Calculated properties

Fe₂Al₃ (P3̄m1) | PBEsol (remark: not the ground state) | bulk modulus B: 120 GPa
Nb₃TeCl₇ (P3m1) | r2SCAN+rVV10 (remark: doubtful: it includes the strain energy of another functional's geometry) | formation energy per atom: -1.52 eV per atom
YBO₂Se (Cmc2₁) | SCAN | calculated electronic band gap: 2.80 eV [experiment: band gap 3.45 eV (optical)]
MgBe₂Zn₂S₅ (R3m), -2% biaxial strain parallel to (101̄0) | r2SCAN | hole eff. mass (directional harmonic avg.): 0.572 mₑ | E_strained − E_unstrained: 7.367 meV/atom | half-trace of the in-plane stress tensor (compression negative): -3.254 GPa
ReHfSe₄ (Cmmm) | PET-OMat-S (machine-learned potential) | formation energy per atom: -0.47 eV per atom
ZrSnS2Se2, sheet, +1% biaxial strain in its plane | r2SCAN | E_strained − E_unstrained: 1.884 meV/atom | mean in-plane stress (σxx + σyy)/2 (negative in compression): 0.782 N/m
BaSrPt₂Zn₃ (Cm), using the BaSrPt₂Al₃ cell parameters | HSE06 | calculated electronic band gap: 0.00 eV
Pd2CuSn (Pmmm) | PBEsol | reflectance at 589 nm: 62.13 % | refractive index n (λ = 589 nm): 2.528 | k (589 nm): 3.776 | refractive index n (λ = 193 nm): 1.464 | k (193 nm): 1.848